First-principles data

Q: What does HSE06 give for MgAlCrO4 in Imma?
A: The V/N is 10 A^3/atom.

Task: estimate the r2SCAN+rVV10 result for the (103) face of Ac3SiTe2 in Fddd, No. 70.
Answer: surface energy per unit area 0.7 J/m^2

Task: estimate the HSE06 result for Fe2GeO4 in Fd-3m.
Answer: maximum magnetic moment on an individual atom 3.48 Bohr magnetons, saturation magnetisation μ_0M_s 0.00 T and min(E_non-FM) − EFM -3 meV per magnetic atom
Measurements on it find an ordered moment of 4.05 μB (for Fe, 1.8 K, neutron powder diffraction).

Task: estimate the r²SCAN result for the (100) face of cubic perovskite NbO3Sr in Pm-3m, No. 221.
Answer: work function φ 2.5 eV

Q: What does HSE06 give for BaFe2O12Se4 in P2/c, No. 13?
A: The formation enthalpy is -1.3 eV atom⁻¹.

Task: estimate the r²SCAN result for chalcopyrite GeMgP2.
Answer: magnetic moment per atom 0.0 μB/atom

Task: estimate the r²SCAN result for the (110) face of CrCu6O8 in Fm-3m, No. 225.
Answer: surface energy per unit area 0.8 J/m^2

Task: estimate the r²SCAN result for Hf4Ni3As8 in P-4m2.
Answer: V/N 17 A^3/atom

Task: estimate the r2SCAN+rVV10 result for In2Te3 in Imm2, No. 44.
Answer: formation enthalpy -0.4 eV atom⁻¹
When In2Te3 (F-43m) is measured, the formation enthalpy is -45.8 kcal/mol (298 K).

Task: estimate the diffusion Monte Carlo on cohesion (with LDA's fixed nodes, against r2SCAN+rVV10) result for CaMg2P2 in P-3m1, No. 164.
Answer: DMC correction to the cohesive energy -0.27 eV atom⁻¹

Q: What does derived from the RPA on formation and cohesion (on r2SCAN's orbitals) give for Cd2O4Ti in Fd-3m, No. 227?
A: The random-phase approximation (RPA) formation energy E_f normalized per O atom is -3.61 eV.

Q: What does r²SCAN give for the (10-14) face of LiNO3 in R-3c, No. 167?
A: The surface energy per unit area is 0.2 J/m^2.

Q: What does r2SCAN+rVV10 give for breyite (CaSiO3) in P-1?
A: The magnetic moment per atom is 0.0 μB/atom.

Task: estimate the r²SCAN result for Li3Ni8Tm in R3m, No. 160 (remark: 4f moments left out).
Answer: magnetic moment per atom 0.0 μB/atom

Q: What does r²SCAN give for GeO4Zr in I4_1/a, No. 88?
A: The V/N is 10 A^3/atom.
In the lab, it shows a volume of 10.41 Å³/atom (diffraction).

Q: What does ab initio molecular dynamics (r2SCAN, at a learned potential's melting point) give for Cd4Ho in Imma, No. 74?
A: The mean atomic volume of the crystal at the computed melting point from first-principles molecular dynamics is 23.96 A^3/atom.